At the r2SCAN + SOC level, 4H-Ag [P63/mmc] (remark: not checked against measurements) shows a total EPC strength λ of 0.150, an electron–phonon transport coupling parameter λtr for current along a of 0.142, a transport electron-phonon coupling strength λtr for current along c of 0.138 and a logarithmically averaged phonon energy ħω_log of 11.8 meV. Measurements on Ag (Fm-3m) find an electron–phonon coupling constant of 0.1 (point-contact (transport-like) lambda, free-electron model, point-contact spectroscopy).
At the r2SCAN + SOC level, 211 MAX phase Ta2AlC (remark: not checked against measurements) shows a total EPC strength λ of 0.395, an electron–phonon transport coupling parameter λtr for current along a of 0.440, a transport electron-phonon coupling strength λtr for current along c of 0.419 and a logarithmically averaged phonon energy ħω_log of 20.8 meV.
According to DFT (r2SCAN), PtIn2 [Fm-3m] (remark: not checked against measurements) has a total EPC strength λ of 0.336, an electron–phonon transport coupling parameter of 0.309 and a logarithmically averaged phonon energy ħω_log of 10.3 meV.
According to RPBE, Ca2Pd3Ge [R-3m] (remark: not checked against measurements) has a total EPC strength λ of 0.201, an electron–phonon transport coupling parameter λtr for current along a of 0.194, a transport electron-phonon coupling strength λtr for current along c of 0.218 and a logarithmically averaged phonon energy ħω_log of 12.5 meV.
At the DFT (r2SCAN) level, Rh2P [Fm-3m] (remark: not checked against measurements) shows a total EPC strength λ of 0.183, an electron–phonon transport coupling parameter of 0.171 and a logarithmically averaged phonon energy ħω_log of 19.8 meV.
At the RPBE level, Ni3Sn [Pmmn] (with the a axis shorter than b) (remark: not checked against measurements) shows a total EPC strength λ of 0.140, an electron–phonon transport coupling parameter λtr for current along a of 0.144, a transport e-ph coupling strength in the b direction, λtr,b of 0.141, a transport electron-phonon coupling strength λtr for current along c of 0.144 and a logarithmically averaged phonon energy ħω_log of 16.5 meV.
At the r2SCAN + SOC level, half-Heusler MgNiSb [F-43m] (remark: not checked against measurements) shows a total EPC strength λ of 0.280, an electron–phonon transport coupling parameter of 0.267 and a logarithmically averaged phonon energy ħω_log of 17.4 meV.
At the DFT (r2SCAN) level, D019 MoRh3 [P63/mmc] (remark: not checked against measurements) shows a total EPC strength λ of 0.463, an electron–phonon transport coupling parameter λtr for current along a of 0.434, a transport electron-phonon coupling strength λtr for current along c of 0.457 and a logarithmically averaged phonon energy ħω_log of 21.1 meV.
According to DFT-PBEsol, LuRh3B2 [P6/mmm] (remark: not checked against measurements) has a total EPC strength λ of 0.714, an electron–phonon transport coupling parameter λtr for current along a of 0.629, a transport electron-phonon coupling strength λtr for current along c of 0.865 and a logarithmically averaged phonon energy ħω_log of 12.3 meV.
At the DFT (r2SCAN) level, B33 ZrAl (remark: not checked against measurements) shows a total EPC strength λ of 0.447, an electron–phonon transport coupling parameter λtr for current along a of 0.627, a transport e-ph coupling strength in the b direction, λtr,b of 0.464, a transport electron-phonon coupling strength λtr for current along c of 0.453 and a logarithmically averaged phonon energy ħω_log of 16.4 meV.
At the RPBE level, tetragonal tungsten disilicide [I4/mmm] (remark: not checked against measurements) shows a total EPC strength λ of 0.0923, an electron–phonon transport coupling parameter λtr for current along a of 0.0905, a transport electron-phonon coupling strength λtr for current along c of 0.0769 and a logarithmically averaged phonon energy ħω_log of 24.0 meV.
At the DFT (r2SCAN) level, Li2PdAl [F-43m] (remark: not checked against measurements) shows a total EPC strength λ of 0.384, an electron–phonon transport coupling parameter of 0.404 and a logarithmically averaged phonon energy ħω_log of 18.1 meV.
According to DFT-PBEsol, delta-Ni5Ga3 (with the a axis shorter than b) (remark: not checked against measurements) has a total EPC strength λ of 0.169, an electron–phonon transport coupling parameter λtr for current along a of 0.203, a transport e-ph coupling strength in the b direction, λtr,b of 0.197, a transport electron-phonon coupling strength λtr for current along c of 0.179 and a logarithmically averaged phonon energy ħω_log of 17.9 meV.
At the DFT-PBEsol level, Cu3Au-type TaIr3 (remark: not checked against measurements) shows a total EPC strength λ of 0.203, an electron–phonon transport coupling parameter of 0.203 and a logarithmically averaged phonon energy ħω_log of 18.9 meV.
At the DFT (r2SCAN) level, Nb2SnC MAX phase [P63/mmc] (remark: not checked against measurements) shows a total EPC strength λ of 0.468, an electron–phonon transport coupling parameter λtr for current along a of 0.498, a transport electron-phonon coupling strength λtr for current along c of 0.528 and a logarithmically averaged phonon energy ħω_log of 22.8 meV.
According to r2SCAN + SOC, full-Heusler LiRhGa2 (remark: not checked against measurements) has a total EPC strength λ of 0.787, an electron–phonon transport coupling parameter of 0.832 and a logarithmically averaged phonon energy ħω_log of 10.1 meV. When it is measured, the electron–phonon coupling constant is 0.52 (polycrystal, by McMillan's formula, inverted McMillan formula from Tc and the Debye temperature).
According to r2SCAN + SOC, epsilon-NiIn [P6/mmm] (remark: not checked against measurements) has a total EPC strength λ of 0.184, an electron–phonon transport coupling parameter λtr for current along a of 0.201, a transport electron-phonon coupling strength λtr for current along c of 0.192 and a logarithmically averaged phonon energy ħω_log of 15.3 meV.
According to r2SCAN + SOC, WRh3 [P63/mmc] (remark: not checked against measurements) has a total EPC strength λ of 0.411, an electron–phonon transport coupling parameter λtr for current along a of 0.398, a transport electron-phonon coupling strength λtr for current along c of 0.412 and a logarithmically averaged phonon energy ħω_log of 20.7 meV.
At the r2SCAN + SOC level, L12 Al3Lu (remark: not checked against measurements) shows a total EPC strength λ of 0.240, an electron–phonon transport coupling parameter of 0.244 and a logarithmically averaged phonon energy ħω_log of 23.6 meV.
At the r2SCAN + SOC level, epsilon-Cu3Sn [Pmmn] (with the a axis shorter than b) (remark: not checked against measurements) shows a total EPC strength λ of 0.285, an electron–phonon transport coupling parameter λtr for current along a of 0.284, a transport e-ph coupling strength in the b direction, λtr,b of 0.308, a transport electron-phonon coupling strength λtr for current along c of 0.323 and a logarithmically averaged phonon energy ħω_log of 12.4 meV.
At the DFT (r2SCAN) level, Li2MgIn [Fm-3m] (remark: not checked against measurements) shows a total EPC strength λ of 0.382, an electron–phonon transport coupling parameter of 0.363 and a logarithmically averaged phonon energy ħω_log of 14.8 meV.
According to DFT-PBEsol, β-LiPb [Pm-3m] (remark: not checked against measurements; the phonons aren't converged; the lattice has imaginary phonons at 295 K in one or more functionals) has a total EPC strength λ of 0.824, an electron–phonon transport coupling parameter of 0.989 and a logarithmically averaged phonon energy ħω_log of 6.02 meV.
According to RPBE, L12 Al3Sc [Pm-3m] (remark: not checked against measurements) has a total EPC strength λ of 0.209, an electron–phonon transport coupling parameter of 0.216 and a logarithmically averaged phonon energy ħω_log of 27.6 meV.
At the DFT (r2SCAN) level, CaRh2Ge2 [I4/mmm] (remark: not checked against measurements) shows a total EPC strength λ of 0.213, an electron–phonon transport coupling parameter λtr for current along a of 0.221, a transport electron-phonon coupling strength λtr for current along c of 0.214 and a logarithmically averaged phonon energy ħω_log of 17.5 meV.